First-principles data

* α-SnO (P4/nmm), +2.4% (001) biaxial strain, out-of-plane dimension fixed: rev-vdW-DF2 (remark: without LO-TO splitting) highest-frequency Γ mode without LO–TO splitting 399 cm^-1
* Cd5Zn2SSe6 (R3m), (10-10) in-plane biaxial strain of +1.5%: PBEsol lattice constant a 4.142 Å, cell parameter along the c axis 73.21 Å, crystal density 5.409 g/cm³, mean nearest-neighbour distance 2.536 Å, shortest S nearest-neighbour distance 2.529 Å, longest S bond length in the first coordination shell 2.555 Å
* 15R-ZnS (R3m), +0.5% uniaxial strain along [1-100]: Stillinger-Weber (force field) total energy per atom referenced to zero strain 0.090 meV atom⁻¹, σ (uniaxial, tension positive) 0.297 GPa
* ordered TlBr0.5I0.5 (P4/mmm): BLYP enthalpy of formation -1.0 eV per atom
* 4H-GeC: LDA+SOC calculated min. direct gap 3.109 eV
* In4Al2P3Sb3 (Cm), +1.5% biaxial strain in the (001) plane: PET-OMat-S (machine-learned potential) V/N 30 Å³/atom
* Li2PdAu (Fm-3m): r2SCAN+rVV10 V/N 13 Å³/atom
* Sr3HfTi2O9 (P-3m1), (0001) in-plane biaxial strain of +1.5%: MACE-MPA-0 (machine-learned potential) V/N 13 Å³/atom
* Zr2Co2BiSb (R3m): PBE lattice constant a 4.352 Å, cell parameter along the c axis 21.38 Å, crystal density 8.966 g/cm³, mean nearest-neighbour distance 2.629 Å
* BaCaMgTeO6 (F-43m), on the lattice of BaSrMgTeO6: PBEsol (remark: doubtful) orientationally averaged effective hole mass (harmonic average) 1.132 m₀
* WC-type MoP, (0001) in-plane biaxial strain of -2.4%: PBE (remark: without LO-TO splitting) highest-frequency Γ mode without LO–TO splitting 414 cm^-1; vs observed: unstrained MoP (P-6m2): highest zone-centre phonon = 409 cm⁻¹ (single crystal, Raman at room temperature)
* ordered Cd0.25Zn0.75Te (P3m1): PBE G_VRH 18.80 GPa, Young's modulus E in the Hill approximation 48.87 GPa, elastic constant C11 66.30 GPa, elastic constant C12 29.54 GPa, elastic constant C13 23.28 GPa
* Li4Fe3Ge (R32): PBE calculated gap between occupied and unoccupied bands at the sampled k-points (may overestimate the band gap, reported as 0 below 0.1 eV) 0.00 eV
* ordered In0.75Ga0.25P0.25As0.75 (Pm), (100) in-plane biaxial strain of -2.4%: PBEsol longest In bond length in the first coordination shell 2.620 Å, strain component in the direction normal to (100) 2.512 %
* B2CS (P3m1): rev-vdW-DF2 V/N 10 Å³/atom
* YScInN3 (P3m1): MACE-MPA-0 (machine-learned potential) elastic constant C44 81.92 GPa